{"formula": "rhombohedral Nb2Ta2HfC5", "sg": "R-3m, #166", "case": "neutral V_{Nb}, simulation box of 40 atoms", "xc": "r2SCAN+SOC", "N(E) within ~0.4 eV of E_F [states/eV per atom]": 0.269}
{"formula": "orthorhombic cesium lead bromide", "xc": "DFT-HSE06", "E_f [eV atom⁻¹]": -1.47}
{"formula": "Nb5WC2N4", "sg": "P3m1", "case": "neutral Nb vacancy (site 4 of 5), 48-atom cell", "xc": "DFT-HSE06", "N(E) within ~0.4 eV of E_F [states/eV per atom]": 0.214}
{"formula": "orthorhombic NaH3O2", "sg": "Pbca, #61", "xc": "rVV10", "length of lattice vector a [angstrom]": 6.146, "cell length b [angstrom]": 6.178, "lattice parameter c [angstrom]": 11.44, "expt.": "a = 6.213 Å (298.15 K, diffraction, on the paper's own axes)"}
{"formula": "CsLaTe2", "sg": "R3m", "case": "(11-20) surface, 11.7 Å film", "xc": "DFT-HSE06", "specific surface energy [J m-2]": 0.40}
{"formula": "NdN", "sg": "Fm-3m", "xc": "DFT-r2SCAN", "magnetic moment per atom [Bohr magnetons per atom]": 1.50, "expt.": "saturation moment per atom 1.55 μB (NaCl type, 0 K)"}
{"formula": "orthorhombic AgRu5Sc6(001) surface", "sg": "Immm, #71", "case": "film thickness 20.2 Å", "xc": "DFT-PBEsol", "N(E) within ~0.2 eV of E_F [states/eV per atom]": 0.630}
{"formula": "TiSnPtS6", "sg": "R3", "case": "sheet, 1 layer", "xc": "HSEsol", "calculated direct gap E_g,dir [eV]": 2.032, "direction-averaged hole mass m_h (harmonic mean) [m0]": 0.418}
{"formula": "tetragonal Zn4Cu2La(101) surface", "sg": "I4/mmm, #139", "case": "film thickness 12.1 Å", "xc": "DFT-HSE06", "N(E) within ~0.2 eV of E_F [states/eV per atom]": 0.403}
{"formula": "orthorhombic Ru5Ta2W", "sg": "Fmm2, #42", "xc": "DFT-HSE06", "N(E) within ~0.4 eV of E_F [states/eV per atom]": 0.609}
{"formula": "monoclinic La2Be2O5", "sg": "C2/c, #15", "case": "neutral H_{i}, simulation box of 36 atoms", "xc": "r2SCAN+D3(BJ)-ATM", "calculated max. energy gap near E_F [eV]": 4.189, "calculated HOMO-LUMO gap [eV]": 0.387}
{"formula": "tetragonal Ta4ZrC5(110) surface", "sg": "I4/mmm, #139", "case": "film thickness 9.0 Å", "xc": "r2SCAN+SOC", "electron work function [eV]": 3.36, "expt.": "Ta0.8Zr0.2C (alloy): work function 4.01 eV (polycrystal, 1800 K, effective work function for A = 120 A/cm2/K2, vacuum hot-pressed, thermionic emission)"}
{"formula": "Nb3C2", "sg": "R-3c", "xc": "PET-OMat-S (machine-learned potential)", "lowest optical phonon frequency at Γ (imaginary shown as negative) [1/cm]": 160.8}
{"formula": "WCo4Al", "sg": "P-3m1", "case": "(10-10) surface, 4.0 Å film", "xc": "HISS", "N(E) within ~0.2 eV of E_F [states/eV per atom]": 0.275, "electron spin polarization in an energy window around E_F [%]": 27.35, "largest single-site spin moment (m_max) [Bohr magnetons]": 2.183}
{"formula": "α-tantalum", "case": "Cu_{Ta}, site fraction 1/32", "xc": "HSEsol", "remark": "doubtful", "N(E) within ~0.4 eV of E_F [states/eV per atom]": 0.986}
{"formula": "rhombohedral zinc germanium nitride(11-20) surface", "sg": "R3m, #160", "case": "film thickness 4.8 Å", "xc": "DFT-HSE06", "calculated direct gap E_g,dir [eV]": 1.793, "expt.": "bulk ZnGeN2 (orthorhombic, Pna21): band gap 3.3 eV (direct)"}